We ran BLYP on Nd$_{3}$Ni$_{13}$B$_{2}$ (P6/mmm) (remark: 4f moments left out) and found that its spin magnetic moment μ$_{S}$ on the nickel atom is 0.28 Bohr magnetons. We ran rev-vdW-DF2 on TaNi3 (P21/m) and found that its spin magnetic moment μ$_{S}$ on the nickel atom is 0.00 Bohr magnetons. We ran r2SCAN+rVV10 on Heusler Ni$_{2}$HfAl and found that its spin magnetic moment μ$_{S}$ on the nickel atom is 0.00 Bohr magnetons. When NiPS$_{3}$ (C2/m) is calculated with BEEF-vdW, the spin magnetic moment μ$_{S}$ on the nickel atom is 1.23 Bohr magnetons. In experiments on it, the ordered moment is 1.05 μB (monoclinic layered honeycomb, for Ni, quoted from earlier experiment). When dwornikite (NiSO$_{4}$·H$_{2}$O) is calculated with HSE06+D3 (remark: D3 may have made this false), the spin magnetic moment μ$_{S}$ on the nickel atom is 1.74 Bohr magnetons. We ran rVV10 on kagome-staircase Ni$_{3}$V$_{2}$O$_{8}$ and found that its spin magnetic moment μ$_{S}$ on the nickel atom is 1.48 Bohr magnetons. Experimentally, Ni3V2O8 (Cmce) has an ordered moment of 2.28 μB (single crystal, for Ni, 0.1 K, single-crystal neutron diffraction). When PrNi$_{5}$ (P6/mmm) is calculated with revTPSS (remark: 4f moments left out), the spin magnetic moment μ$_{S}$ on the nickel atom is 0.40 Bohr magnetons. When rhombohedral NiS is calculated with MS2, the spin magnetic moment μ$_{S}$ on the nickel atom is 0.89 Bohr magnetons. As measured, NiS (nickel arsenide structure, P63/mmc) has an ordered moment of 1.7 μB (for Ni, low-temperature antiferromagnetic phase). We ran PBE on spinel Ni$_{3}$S$_{4}$ and found that its spin magnetic moment μ$_{S}$ on the nickel atom is 0.00 Bohr magnetons. When pyrite-type NiS$_{2}$ (Pa-3) is calculated with optB86b-vdW, the spin magnetic moment μ$_{S}$ on the nickel atom is 0.53 Bohr magnetons. Experimentally, it has an ordered moment of 1.17 μB (for Ni). We ran LDA on gaspéite (NiCO$_{3}$) and found that its spin magnetic moment μ$_{S}$ on the nickel atom is 1.44 Bohr magnetons. Measurements on NiCO3 (R-3c) find an ordered moment of 1.9 μB (for Ni, at 4.5 K, by neutron diffraction, on a powder). We ran r2SCAN on L21 Ni$_{2}$MnIn and found that its spin magnetic moment μ$_{S}$ on the nickel atom is 0.56 Bohr magnetons and its spin magnetic moment μ$_{S}$ on the manganese atom is 3.87 Bohr magnetons. Experiment gives it an ordered moment of 0.34 μB (for Ni, 15 K, XMCD) and an ordered moment of 3.7 μB (for Mn, 15 K, XMCD).